DFT results

Calculations on RbKMoCl4Br2 (space group C2, no. 5) (+1.2% [001] uniaxial strain) with PBEsol yield a DOS within ~0.2 eV of E_F of 0.588 states/eV per atom, a spin polarization near the Fermi level of 100 %, a largest single-site spin moment (m_max) of 1.424 Bohr magnetons, a strain energy per atom of 0.233 meV per atom and a uniaxial stress σ (positive in tension) of 0.192 GPa.
With LAK, we obtain for C16H10ZnN4O2 (space group P-1, no. 2) (at 2 GPa) (remark: doubtful) a CBM effective mass of 6.43 m_e.
With r2SCAN, we obtain for Lu4ZrAg5 (space group P4/mmm, no. 123) (in the Sc4ZrAg5 lattice) a stiffness matrix element C33 of 148.7 GPa, a stiffness matrix element C44 of 52.24 GPa, a Hill-averaged Poisson ratio of 0.366, a polycrystalline longitudinal elastic wave velocity v_l of 3.943 km/s, a polycrystalline transverse sound velocity of 1.813 km/s and a Debye temperature derived from elastic moduli of 224.3 K.
Calculations on Sc4BiSe3 (space group I4/mmm) with r2SCAN yield a stiffness matrix element C33 of 188.0 GPa, a stiffness matrix element C44 of 27.95 GPa, a Hill-averaged Poisson ratio of 0.268, a polycrystalline longitudinal elastic wave velocity v_l of 4.828 km/s, a polycrystalline transverse sound velocity of 2.717 km/s and a Debye temperature derived from elastic moduli of 320.2 K.
Calculations on LiLuTe2 (space group R-3m, no. 166) with rSCAN yield a hole eff. mass (directional harmonic avg.) of 0.372 m_e.
Calculations on Ba2Zn7Cd (space group P-4m2, no. 115) (+2% [110] uniaxial strain) with WC yield a DOS within ~0.2 eV of E_F of 0.694 states/eV per atom.
With HSE06, we obtain for CaIr2In2 (space group I4/mmm, no. 139) (+3% [001] uniaxial strain) a calculated band gap of 0.00 eV.
With HSE06+D3(BJ), we obtain for ZnN6 (space group P21/c, no. 14) a calculated E_g^dir of 5.198 eV.
Calculations on ScAl6GaAs8 (space group P3m1, no. 156) with WC (remark: doubtful) yield a CBM effective mass of 2.47 m_e.
Calculations on AlB2-type NbB2 (space group P6/mmm) (+2.25% shear strain between [1-100] and [11-20]) with PBEsol+DMFT yield a largest lasting magnetic moment of any d shell in the paramagnetic regime of 0.083 Bohr magnetons, a largest instantaneous d-electron local moment of 1.678 Bohr magnetons and a quasi-particle mass in units of the bare band mass of 1.061.
Calculations on Fe3Au2 (space group P4/mmm, no. 123) with PBEsol yield a B_0 of 176 GPa.
With PET-MAD-S 1.6 (machine-learned potential), we obtain for Hf5Ir4Pd (space group P4/mmm, no. 123) a stiffness matrix element C44 of 55.91 GPa, a Hill-averaged Poisson ratio of 0.383, a polycrystalline longitudinal elastic wave velocity v_l of 3.793 km/s, a polycrystalline transverse sound velocity of 1.653 km/s and a Debye temperature derived from elastic moduli of 214.5 K.
With PBEsol, we obtain for Rh4CuZnGa2 (space group P4/mmm, no. 123) (ordered P4/mmm structure with 33% unlike-atom pairs) a DOS within ~0.4 eV of E_F of 0.676 states/eV per atom and an energy difference ΔE with respect to the P4/mmm arrangement having 100% dissimilar-atom pairs of 24.72 meV per atom.
Calculations on Rb2MnFeC6N6 (space group Fm-3m, no. 225) (-0.5% [111] uniaxial strain) with PBEsol yield a magnetic moment of 0.06 μB per atom.
Calculations on Al5PSb4 (space group R3m) (+1.5% biaxial strain in the (0001) plane, other dimensions held) with LDA (remark: doubtful: the gap is so narrow that the bands may be inverted) yield a CBM effective mass of 0.11 m_e.
Calculations on HfSiGe2O8 (space group C2/m, no. 12) (ordered C2/m structure with 33% unlike-atom pairs) with HSE06 yield an energy difference ΔE with respect to the C2/m arrangement having 67% dissimilar-atom pairs of 41.01 meV per atom.
Calculations on carbon diselenide (space group P42/mnm, no. 136) with evGW0@r²SCAN yield a calculated E_g^dir of 4.779 eV.
Calculations on TaW4 (space group I4/m, no. 87) with WC yield a DOS within ~0.2 eV of E_F of 0.376 states/eV per atom.
With LDA+SOC, we obtain for Sc3Hf2NbIr6 (space group Cmmm, no. 65) a volume per atom of 16.0 Å^3/atom.
With r2SCAN, we obtain for AgAlGeO4 (space group I-4, no. 82) (under biaxial strain of +1.2% in the (001) plane) a calculated E_g^dir of 1.351 eV.
With MACE-MPA-0 (machine-learned potential), we obtain for Y6Co4AgAu (space group I4/mmm, no. 139) a Hill shear modulus of 34.67 GPa, an E_Hill of 90.56 GPa, a stiffness matrix element C11 of 119.8 GPa, a stiffness matrix element C12 of 57.40 GPa, a stiffness matrix element C13 of 55.07 GPa and a stiffness matrix element C33 of 125.7 GPa.
With r2SCAN, we obtain for plutonium diselenide (space group P4/nmm, no. 129) (under biaxial strain of +1.5% in the (001) plane) a DOS within ~0.2 eV of E_F of 0.620 states/eV per atom, a spin polarization near the Fermi level of 73.96 %, a largest single-site spin moment (m_max) of 5.003 Bohr magnetons, a strain energy per atom of 4.732 meV per atom and a ⟨σ_∥⟩ (tension positive) of 2.260 GPa.
Calculations on C2H8ClNOPb (space group P-1) with rVV10 yield a formation energy of -0.15 eV atom⁻¹.
With MACE-MPA-0 (machine-learned potential), we obtain for In4AlP3Sb2 (space group Imm2, no. 44) (remark: without LO-TO splitting) a highest optical phonon frequency at Γ of 345 cm-1.
Calculations on Sr2Zn3Al5 (space group P-4m2) (-1.5% biaxial strain in the (110) plane) with PET-OMAD-S (machine-learned potential) yield a volume per atom of 20.1 Å^3/atom.
With r2SCAN, we obtain for Ga5AlP2Sb4 (space group C2, no. 5) (under biaxial strain of -1.6% in the (001) plane) a calculated E_g^dir of 0.904 eV.
Calculations on Lu5TiZn6 (space group Immm, no. 71) with r2SCAN yield a theoretical density of 9.188 g/cc, a mean NN distance of 2.898 Å, a unit-cell parameter a of 4.828 Å, a lattice constant b of 6.800 Å, a cell length c of 14.48 Å and a mean bond length between the Lu site and its 14 nearest neighbours of 3.157 Å.
Calculations on NbWMn4 (space group P-3m1) with HSE06 yield a DOS within ~0.4 eV of E_F of 0.813 states/eV per atom.
With HSE06, we obtain for Cs2NaScCl6 double perovskite (space group Fm-3m) (on the lattice of Cs2NaTbCl6) (remark: doubtful) a CBM effective mass of 3.35 m_e.
Calculations on W2B3 (space group Imm2, no. 44) (+1% biaxial strain in (100), no Poisson relaxation) with SevenNet-0 (machine-learned potential) yield a strain energy per atom of 3.194 meV per atom and a ⟨σ_∥⟩ (tension positive) of 4.915 GPa.
Calculations on pyrochlore calcium pyrotantalate (under biaxial strain of -2% in the (001) plane) with HSE06 yield a volume per atom of 12.6 Å^3/atom. As measured, unstrained Ca2Ta2O7 (Fd-3m) has a volume of 12.67 Å³/atom (diffraction).
With PET-OMat-S (machine-learned potential), we obtain for Gd2PtAl4Si2 (space group I4/mmm, no. 139) a wavenumber of the lowest-lying optical phonon at the Brillouin zone centre (negative if imaginary) of 77.30 cm-1.